Computed values

formula; symmetry; system; method; remark; calculated band gap [eV]; measured
wurtzite SiC; -; -; PBE+D3; -; 2.34; band gap = 3.33 eV (optical)
InAlSb2; R3m; -; r2SCAN meta-GGA; -; 0.94; -
hcp Ca; P63/mmc; started as hcp; r2SCAN meta-GGA; -; 0.00; Ca (Fm-3m): band gap = 0 eV (a metal, no gap)
ZnMg₃O₄; Pm3̄m; -3% biaxial strain in the (001) plane; r2SCAN meta-GGA; -; 3.04; -
half-Heusler ZnLiAs; F4̄3m; at 4 GPa; HSE06@PBE; -; 1.59; ZnLiAs (F-43m) at ambient pressure: band gap = 1.5 eV (direct)
antiperovskite Sr₃NSb; Pm3̄m; at 1 GPa; HSE06@PBE; -; 1.12; Sr3NSb (Pm-3m) at ambient pressure: band gap = 1.15 eV (powder, diffuse reflectance)
Al₆Ca; Pm3̄m; -; MS2; -; 0.00; -
PtLuSb; F4̄3m; on the lattice of LuNiSb; HSE03; -; 0.89; -
2H-SnS₂; P3̄m1; -; PBE0@PBE; -; 2.73; band gap = 2.31 eV
cubic BAs; -; -; GW (G0W0 from PBE); -; 1.69; band gap = 1.82 eV (cubic (zinc blende), single crystal, 300 K, UV-visible absorption)
LaAuGa; P63/mmc; -; r2SCAN meta-GGA; -; 0.00; -
La2PSe; P4/mmm; -; DFT-LDA; -; 0.00; -
hexagonal Na₃Sb; -; +2% biaxial strain in the (0001) plane, other dimensions held; GW (G0W0 from PBE); -; 0.85; unstrained Na3Sb (α, P63/mmc): band gap = 1.1 eV
PtK₂Br₄; P4/mmm; -; PBE0; -; 3.55; -
ZnLiGe; P6₃mc; -; DFT-LDA; -; 0.00; -
AlCu₂Pt; Fm3̄m; -; DFT (PBEsol); -; 0.00; -
zincblende CdTe; F4̄3m; +2.4% uniaxial strain along [110]; HSE06 hybrid DFT; -; 1.48; unstrained CdTe (β, F-43m): band gap = 1.44 eV (300 K)
ZrHfSi₂O₈; I4̄m2; -; GLLB-SC; -; 8.31; -
Sn₂Ag; Fm3̄m; -; DFT (PBE); -; 0.00; -
Al₂ZnO₄ spinel; Fd3̄m; -; LAK; -; 5.00; -
zincblende GaP; -; +2.4% biaxial strain in the (001) plane, other dimensions held; revPBE; -; 1.51; GaP (F-43m): band gap = 2.24 eV (p-type)
PtRb₂Si₂; P3̄m1; -; DFT (PBEsol); doubtful: the gap is so narrow that the bands may be crossed or inverted; 0.04; -
Mg₂LiP₂; I4/mmm; -; DFT (PBE); -; 0.00; -
GaSc₂N₃; P3̄m1; -; HSE06 hybrid DFT; -; 1.86; -